DFT results

With r2SCAN-L, we obtain for PdAu3Sn6 (P3m1) (remark: doubtful: it includes the strain energy of another functional's geometry) a formation energy of -0.12 eV per atom. Calculations on PtCo4Ni3 (Pmm2, No. 25) (-2% biaxial strain in the (010) plane) with HISS yield a calculated band gap of 0.00 eV. With AK13, we obtain for CrGaB2O6 (R-3) (+2.25% uniaxial strain along [0001], other dimensions held) a calculated band gap of 2.81 eV. With MACE-MPA-0 (machine-learned potential), we obtain for SrScAlSe4 (P4/nbm, No. 125) a formation energy of -1.48 eV per atom. Calculations on delta-NbNi3 (-2% uniaxial strain along [100]) with r2SCAN yield a lattice constant a of 4.131 Å, a lattice constant b of 5.086 Å, a lattice constant c of 4.546 Å, a density of 9.354 g/cm³, a mean distance to the nearest neighbour of 2.513 Å and a shortest distance from Ni to its first shell of neighbours of 2.502 Å. Experimentally, NbNi3 (Pmmn) has a = 4.26, b = 5.116, c = 4.565 Å (diffraction, on the paper's own axes). With r2SCAN, we obtain for Rh3Cu2 (R-3m, No. 166) a bulk modulus of 225 GPa. Calculations on lithium hexafluoromolybdate(IV) (P312, No. 149) (-1.5% biaxial strain in the (0001) plane, other dimensions held) with WC yield a density of states within about 0.2 eV of the Fermi level of 0.855 states/eV per atom, a spin polarisation near the Fermi level of 100 %, a largest spin moment on one atom of 1.554 μB, an energy relative to the unstrained cell of 1.774 meV/atom and a mean in-plane stress, positive in tension of -1.759 GPa. With PET-MAD-S 1.6 (machine-learned potential), we obtain for Ga2AlAs2P (Imm2, No. 44) a volume of 22.0 Å³ per atom. With r2SCAN, we obtain for BaB2GeO6 (R-3, No. 148) a formation energy of -2.61 eV per atom. With r2SCAN, we obtain for lanthanum stannate (Fd-3m, No. 227) (-1.5% uniaxial strain along [110]) a calculated band gap of 3.55 eV. In experiments on unstrained La2Sn2O7 (pyrochlore, Fd-3m), the band gap is 4.5 eV. With WC, we obtain for Au4Ag2Li3 (C2/m, No. 12) (remark: doubtful: it includes the strain energy of another functional's geometry) a formation energy of -0.35 eV per atom. With PBEsol, we obtain for Zr5Ti3Co2Ag6 (I4mm, No. 107) (at 2.5 GPa) a density of states within about 0.4 eV of the Fermi level of 1.067 states/eV per atom, a spin polarisation near the Fermi level of 3.08 % and a largest spin moment on one atom of 0.576 μB. Calculations on naphthalene (C10H8) (at 0.5 GPa) with HSE06+D3 yield a longest distance from H to its first shell of neighbours of 1.084 Å and a change in volume of -4.096 %. Calculations on LaCu2BiO2Te2 (Cm, No. 8) with SOGGA (remark: doubtful: it includes the strain energy of another functional's geometry) yield an energy relative to the P4mm order of -4.532 meV/atom. With r2SCAN+D3(BJ), we obtain for 3R-Lu2CCl2 (-1% uniaxial strain along [1-100]) a volume of 20.0 Å³ per atom. With PBEsol, we obtain for Cr2Mn3Al (P4/mmm) (at 7.5 GPa) a volume of 10.8 Å³ per atom.